We ran rev-vdW-DF2 on ZnPb2O3 (P4/nmm, No. 129) and found that its mean atomic volume is 18.9 Å³ per atom.
We ran revPBE+D3(BJ) on fluorite MgF2 and found that its mean atomic volume is 10.5 Å³ per atom. Experiment gives MgF2 (P42/mnm) a volume of 10.87 Å³/atom (diffraction).